MACE-MPA-0 (machine-learned potential) predicts that neutral antisite S on the Pt sublattice (S<sub>Pt</sub>) in PtS<sub>4</sub>Sn in Imma, #74 (24-atom cell, from the pure elements) has an E<sub>form</sub> of 2.93 eV.
optB88-vdW predicts that a neutral Ge vacancy in Mg2GeSiO6 in R3 (40-atom cell, from the pure elements) (remark: doubtful: it includes the strain energy of another functional's geometry) has an E<sub>form</sub> of 10.16 eV.
DFT-r2SCAN predicts that AgInSe2 in P4/nmm has a ΔH<sub>f</sub> of -0.40 eV/atom. When AgInSe2 (I-42d) is measured, the formation enthalpy is -241.8 kJ/mol.
WC gives a neutral As-site vacancy (V<sub>As</sub>) (site 2 of 6) in AlAs<sub>3</sub>GaIn in Pm, #6 (24-atom cell) (remark: doubtful) a total magnetization of the cell of 0.150 μB and a maximum spin magnetic moment on a single atom of 0.010 μB.
PBE+D3(BJ) gives a 2D form of Sc<sub>2</sub>Te<sub>3</sub> in R-3m, #166 (2 layers) an IP of 5.13 eV.
DFT-PBEsol predicts that the C<sub>2</sub>NbTi(11-20) surface in R-3m, #166 (6.2 Å film) has an electronic DOS in a window of about ±0.2 eV centered on the Fermi energy of 0.573 states/eV per atom.
HSEsol predicts that the Rh<sub>2</sub>S<sub>3</sub>(0001) surface in R-3c, #167 (5.3 Å film) (remark: doubtful: the step to a band edge, which was taken from another method's bands, may not hold here) has an electron affinity of 4.98 eV.
DFT (LDA) predicts that Mg at the Fe position (Mg<sub>Fe</sub>) in calcite-type BFeO<sub>3</sub> in R-3c, #167 (1 in 8) has a total magnetization of the cell of 4 μB and a maximum spin magnetic moment on a single atom of 4.017 μB.
DFT-r2SCAN predicts that Al<sub>2</sub>AsIn<sub>2</sub>Sb<sub>3</sub> in Pm, #6 has a highest zone-center phonon frequency of the computed cell of 312.0 cm-1.
PBE+D3(BJ) gives a 2D form of 2H ε-GaSe (3 layers) an IP of 5.28 eV. Measurements on GaSe (P-6m2) find an ionisation energy of 5.4 eV (ultraviolet photoemission in ultrahigh vacuum).
DFT-PBEsol predicts that the (110) surface of NbTaC2 in P4/mmm (4.5 Å film) (remark: doubtful: it includes the strain energy of another functional's geometry) has an E<sub>surf</sub> of 2.03 J/m2.
DFT-PBEsol predicts that the (100) surface of TiGeSi in C2/c (8.5 Å film) has a computed energy gap of 0.00 eV.
DFT-PBEsol gives TaW<sub>2</sub> in Fmmm, #69 an a of 3.185 angstrom, a b-axis lattice constant of 4.533 angstrom, a lattice parameter c of 13.50 angstrom, a calculated density of 18.70 g cm⁻³, a mean nearest-neighbour distance of 2.728 angstrom and a minimum atomic pair distance r<sub>min</sub> of 2.707 angstrom.
DFT-PBEsol gives the (11-20) surface of SbBN2 in R3m (5.8 Å film) (remark: doubtful: the cells may differ in a second way, such as a distortion that only some of them made, so their differences needn't come from the stated change) an E<sub>surf</sub> of -1.48 J/m2.
DFT-PBE gives the AgCuIn<sub>4</sub>(100) surface in I422, #97 (10.3 Å film) a work function of 3.87 eV.
DFT-PBEsol predicts that the Ti(001) surface in Fm-3m, #225 (6.2 Å film) has an electronic DOS in a window of about ±0.2 eV centered on the Fermi energy of 2.350 states/eV per atom.
DFT-PBE predicts that the O<sub>4</sub>TaW(010) surface in Cmmm, #65 (3.6 Å film) has a work function of 5.06 eV.
SevenNet-l3i5+D3(BJ) (machine-learned potential) predicts that O<sub>4</sub>SiSn in C222<sub>1</sub>, #20 (remark: without LO-TO splitting) has a highest Γ-point phonon frequency of 982 cm-1.
DFT-PBE predicts that In3Al2AsSb4 in Cm has a computed gap between the highest occupied and lowest unoccupied levels of 0.000 eV.
DFT-PBEsol gives Ge at the As position (Ge<sub>As</sub>) in AsHSr<sub>2</sub> in P4/mmm, #123 (under -1% of biaxial strain in the (001) plane (on the ordered crystal's own axes), 1 in 8) an electronic DOS in a window of about ±0.4 eV centered on the Fermi energy of 0.106 states/eV per atom.
SevenNet-0 (machine-learned potential) predicts that CoMnScTa in P4mm, #99 has a volume per atom of 14.4 Å³/atom.
rSCAN predicts that the zinc-blende GeSi(110) surface (7.8 Å film, hydrogen-capped) has an IP of 4.77 eV.
PBE+D3(BJ) predicts that S<sub>4</sub>SnTa in P2/m, #10 has an average interlayer distance d of 5.626 angstrom.
DFT-PBE predicts that the (100) surface of WGeSi in C2/m (16.0 Å film) has a computed energy gap of 0.00 eV.